First-principles data

Task: estimate the GGA-PBEsol result for YSc₃ [P6₃/mmc, No. 194].
Answer: ρ(300 K) 59 μΩ·cm

Task: estimate the vdW-DF-C09 result for Ti3S3Se2Te [R3] (at 2 GPa).
Answer: volume 20 A^3/atom

Q: What does r2SCAN meta-GGA give for Ta₂Al₅Co [Cmmm, No. 65] (remark: not the ground state)?
A: The crystal density is 7.520 g/cm^3, the mean nearest-neighbour distance is 2.670 Å, the length of lattice vector a is 5.386 Å, the cell length b is 8.452 Å, the lattice constant c is 5.391 Å and the avg. distance from Al to its 12 NNs is 2.796 Å.

Q: What does r2SCAN meta-GGA give for Mg₂GaSi [Amm2, No. 38] (-2.25% [100] uniaxial strain)?
A: The longest Ga bond length in the first coordination shell is 2.933 Å and the average Poisson strain is 0.423 %.

Task: estimate the r²SCAN+D3(BJ) result for GaBrI₂ [C2/m, No. 12] (pressure: 4.5 GPa).
Answer: volume 32 A^3/atom

Task: estimate the GGA-PBEsol result for Ba₂GaNbO₆ [Fm3̄m, No. 225] (remark: doubtful).
Answer: electron effective mass 1.58 m₀

Q: What does HSE06 hybrid DFT give for SnAlSe [P4/nmm, No. 129] (remark: without LO-TO splitting)?
A: The highest phonon wavenumber at q = 0 (without LO–TO splitting) is 181 1/cm.

Task: estimate the DFT-LDA result for Mg₂Ga [P6₃/mmc, No. 194].
Answer: mean density of states in a window of roughly ±0.2 eV centred on EF 0.352 states/eV per atom

Task: estimate the PET-OMat-S (machine-learned potential) result for LiMgGaO3 [Imm2].
Answer: Voigt–Reuss–Hill shear modulus 95.87 GPa, modulus of elasticity (Hill average) 230.9 GPa, VRH Poisson's ratio 0.204, longitudinal sound speed in the polycrystalline material 7.592 km s⁻¹, isotropic aggregate VS 4.629 km s⁻¹ and elastic-constant Debye temperature TD 726.0 K

Task: estimate the GGA-PBEsol result for SrGeSe₂ [Cm, No. 8].
Answer: mh* (harmonic average over directions) 0.271 m₀

Task: estimate the HSE06 hybrid DFT result for PtS [P4₂/mmc, No. 131] (-1.5% [100] uniaxial strain).
Answer: volume 18 A^3/atom
In experiments on unstrained PtS (P42/mmc), the volume is 18.36 Å³/atom (diffraction).

Task: estimate the HSE06+D3(BJ) result for CAl₄Cl₆O [R3m, No. 160].
Answer: E_f -1.0 eV per atom